First-principles data

With LAK, we obtain for rhombohedral C5Si4Sn [R3m, no. 160] an electron band mass of 0.41 m₀. With WC, we obtain for cubic NiTi2 [Fm-3m, no. 225] a heat of formation of 0.1 eV per atom. Experimentally, NiTi2 (Fd-3m) has a formation enthalpy of -75.9 kJ/mol (solution calorimetry in liquid Al). Calculations on CoPtPdZn [Pmm2] (-1% biaxial strain in the (100) plane) with GGA-PBEsol yield a net magnetic moment μ of 0.6 μ_B/atom. With PET-OMat-S (machine-learned potential), we obtain for orthorhombic AlInN2 [Pmc2_1, no. 26] (+2.4% biaxial strain in the (001) plane) a cell volume per atom of 14 Å^3/atom. With r²SCAN, we obtain for B2 CoFe (remark: without LO-TO splitting) a highest-frequency Γ mode without LO–TO splitting of 276 cm^-1. With rigid-ion Morse (force field), we obtain for calcio-olivine (Ca2O4Si) (+1.2% biaxial strain in the (010) plane) a cell volume per atom of 14 Å^3/atom. In experiments on unstrained Ca2O4Si (Pnma), the volume is 13.72 Å³/atom (diffraction). With GGA-PBEsol, we obtain for ReO3 [P6322] a heat of formation of -1.6 eV per atom. Experiment gives ReO3 (Pm-3m) a formation enthalpy of -1.59 eV/atom (298 K). Calculations on rhombohedral AlIn3P4 [R3m, no. 160] (+1% biaxial strain in the (0001) plane) with GGA-PBEsol (remark: without LO-TO splitting) yield a highest-frequency Γ mode without LO–TO splitting of 426 cm^-1.